ordered In0.5Ga0.5S, freestanding sheet, lattice fixed to that of InGaSe2 by PBEsol -> calculated Eg (direct) 1.368 eV
CuAu-I Al0.5In0.5As, uniaxial strain ∥ [110]: +0.8% by GLLB-SC -> hole effective mass (harmonic mean over directions) 0.171 m0
NbVCSi (R3m, rhombohedral) by MACE-MPA-0 (machine-learned potential) -> V/N 13 Å³/atom
γ-SnF2 (P41212, tetragonal) by LAK -> calculated Eg (direct) 4.181 eV
cubic Na3SbSe4 by r2SCAN -> V/N 26 Å³/atom [experiment: volume = 26.38 Å³/atom (diffraction)]
Sn2SiGe7C10 (C2), +0.75% shear strain between [100] and [001] by HSE06 -> calculated Eg (direct) 2.191 eV
ordered Ge0.25Si0.75 (Cm, monoclinic), uniaxial strain ∥ [100]: -1.5% by HSE06@PBE -> calculated band gap 0.9 eV
Na3AsS3 (R3c, rhombohedral) by PET-MAD-S 1.6 (machine-learned potential) -> G_Hill 13.79 GPa, aggregate Young's modulus Y (VRH) 34.95 GPa, c11 51.86 GPa, c12 23.11 GPa, c13 14.97 GPa, c33 28.60 GPa
ordered Hf0.75Zr0.25O2 (Pmm2, orthorhombic) by PBE0@PBE -> calculated band gap 7.1 eV
SnCSi2Se8 (P3m1, trigonal) by r2SCAN (remark: doubtful) -> density of states within about 0.4 eV of the Fermi energy 0.582 states/eV per atom
RuPd2Co3Si3 (Amm2), +0.75% shear strain between [001] and [100] by r2SCAN -> calculated band gap 0.0 eV
PtGeSi (P-62m, hexagonal), pressurized to 3 GPa by PBEsol -> density of states within about 0.2 eV of the Fermi energy 0.426 states/eV per atom
ordered Sn0.5Si0.5O2 (Cmmm, orthorhombic) by PBEsol -> V/N 10 Å³/atom
Mg2ZnO3 (P-3m1, trigonal), uniaxial strain ∥ [0001]: -2.4% by RPBE+D4 -> calculated Eg (direct) 3.359 eV
TiO2 (Fd-3m, cubic) by PET-MAD-S 1.6 (machine-learned potential) -> V/N 24 Å³/atom [experiment: TiO2 (P42/mnm): volume = 10.38 Å³/atom (diffraction)]
BaCd2P2 (P-3m1, trigonal) by GW (G0W0 from PBE) -> calculated band gap 1.1 eV [experiment: band gap = 1.46 eV (powder, photoluminescence)]
Cd2SnSe2Te (P3m1) by PET-OMat-S (machine-learned potential) -> ΔEf -0.4 eV/atom
Ta5TiC6 (C2/m, monoclinic), -1.5% isotropic strain within the (001) plane by r2SCAN -> cell length a 16.09 angstrom, lattice parameter b 3.102 angstrom, lattice parameter c 5.484 angstrom, mass density 13.15 g cm⁻³, ⟨dNN⟩ 2.197 angstrom, shortest Ti–neighbor distance in the first coordination shell 2.190 angstrom
B1 ZnS by LDA (remark: doubtful) -> density of states within about 0.2 eV of the Fermi energy 0.162 states/eV per atom
Y2Bi2Se3Te3 (Cm, monoclinic), (100) in-plane biaxial strain of -4.5%, no out-of-plane cell relaxation by PBE+D3(BJ) -> calculated Eg (direct) 0.600 eV
Pt8In2Te (P4/mmm, tetragonal), -4.5% isotropic strain within the (001) plane by PBEsol -> strain component in the direction normal to (001) 6.495 %
ordered Ta0.6Nb0.4C (I4/mmm, tetragonal) by PBE -> ΔEf -0.6 eV/atom
PbTiO2Te (I4mm, tetragonal) by MACE-MPA-0 (machine-learned potential) (remark: doubtful: it relaxed to a cell whose proportions differ from the given one's by over 8%) -> V/N 19 Å³/atom
InSbSe3 (R3m, rhombohedral), pressurized to 8 GPa by r2SCAN -> density of states within about 0.2 eV of the Fermi energy 0.328 states/eV per atom
B2 CoFe by LDA -> density of states within about 0.2 eV of the Fermi energy 0.861 states/eV per atom, average Fermi velocity 3.345 10⁵ m/s, electron spin polarization in an energy window around EF -62.46 %, highest spin magnetic moment among all atomic sites 2.646 Bohr magnetons [experiment: ordered moment = 3.05 μB (ordered CsCl type, for Fe, approximate)]
RbKLa2Te4 (C2/m, monoclinic) by PBE -> shortest K–neighbor distance in the first coordination shell 3.631 angstrom, maximum first-shell bond length around potassium 3.652 angstrom
hexagonal GaS, -0.75% isotropic strain within the (0001) plane by PBE+D3(BJ) -> strain energy per atom 1.215 meV atom⁻¹, mean biaxial stress (tension positive) -1.034 GPa
ScAl3O6 (P-3m1, trigonal) by PBEsol (remark: without LO-TO splitting) -> highest optical phonon frequency at Γ 754 cm⁻¹
ScCuSTe (Pmm2, orthorhombic), uniaxial strain ∥ [001]: -3% by r2SCAN -> maximum first-shell bond length around sulfur 2.448 angstrom
Li2NbOsO6 (R3, rhombohedral) by PW91 -> density of states within about 0.2 eV of the Fermi energy 0.388 states/eV per atom, electron spin polarization in an energy window around EF 43.95 %, highest spin magnetic moment among all atomic sites 1.423 Bohr magnetons
cubic SrZrO3, +1% isotropic strain within the (111) plane by AM05 -> calculated band gap 3.1 eV
VS2, freestanding sheet, +2.4% in-plane biaxial strain by PW91 (remark: doubtful) -> net spin moment 0.2 μB/atom